PBEsol run on wurtzite MgTe [#186] finished: a-axis length = 4.562 angstrom, c-axis length = 7.415 angstrom, density = 3.775 g/cc, mean distance to the closest neighbouring atom = 2.788 angstrom [experiment: a = 4.54, c = 7.395 Å, density = 3.85 g/cm³ (wurtzite)]
PBEsol run on Cs2Pt3S2Se2 [Fmm2] finished: a-axis length = 6.510 angstrom, lattice parameter b = 11.10 angstrom, c-axis length = 13.71 angstrom, density = 7.198 g/cc, mean distance to the closest neighbouring atom = 2.677 angstrom, min. Pt–1NN distance = 2.341 angstrom
PBE run on O8 Si3 Sn1 [#71] finished: a-axis length = 5.688 angstrom, lattice parameter b = 6.116 angstrom, c-axis length = 6.329 angstrom, density = 4.992 g/cc, mean distance to the closest neighbouring atom = 1.813 angstrom
r2SCAN run on rock-salt LiBr [Fm-3m] finished: a-axis length = 5.457 angstrom, density = 3.550 g/cc, mean distance to the closest neighbouring atom = 2.728 angstrom, min. Li–1NN distance = 2.728 angstrom, maximum first-shell Li–neighbour separation r_max = 2.728 angstrom [experiment: a = 5.5 Å (rock-salt, powder X-ray diffraction), density = 3.464 g/cm³ (NaCl structure)]
r2SCAN run on pyrite-type RuO₂ finished: a-axis length = 4.844 angstrom, density = 7.777 g/cc, mean distance to the closest neighbouring atom = 1.983 angstrom, smallest separation between any ruthenium atom and another atom = 1.983 angstrom [experiment: a = 4.859 Å (time-of-flight neutron powder diffraction); RuO2 (tetragonal, P42/mnm): density = 6970 kg/m³ (298 K)]
PBEsol run on hcp Ni, +1.6% uniaxial strain along [1-100] finished: a-axis length = 2.473 angstrom, c-axis length = 3.997 angstrom, density = 9.305 g/cc, mean distance to the closest neighbouring atom = 2.434 angstrom, min. Ni–1NN distance = 2.434 angstrom, maximum first-shell Ni–neighbour separation r_max = 2.473 angstrom [experiment: unstrained Ni (hexagonal, P63/mmc): a = 2.5, c = 4.09 Å (condensed from nickel vapour); unstrained Ni (α): density = 8.9 g/cm³ (293 K)]
r2SCAN run on Pd4Se3S5 [R3], +1.6% biaxial strain in the (0001) plane finished: a-axis length = 8.712 angstrom, c-axis length = 10.26 angstrom, density = 6.079 g/cc, mean distance to the closest neighbouring atom = 2.279 angstrom, min. Se–1NN distance = 2.222 angstrom, maximum first-shell Se–neighbour separation r_max = 2.222 angstrom
r2SCAN run on coesite (SiO₂), +1.5% biaxial strain in the (001) plane finished: a-axis length = 7.258 angstrom, lattice parameter b = 12.59 angstrom, c-axis length = 7.126 angstrom, density = 2.837 g/cc, mean distance to the closest neighbouring atom = 1.616 angstrom, min. Si–1NN distance = 1.611 angstrom [experiment: SiO2 (coesite, C2/c): a = 7.143, c = 12.36 Å (296 K, monoclinic setting with gamma = 120 deg, X-ray diffraction, on the paper's own axes); unstrained SiO2 (α tridymite, C2/c): density = 2270 kg/m³, or 2.27 g/cm³]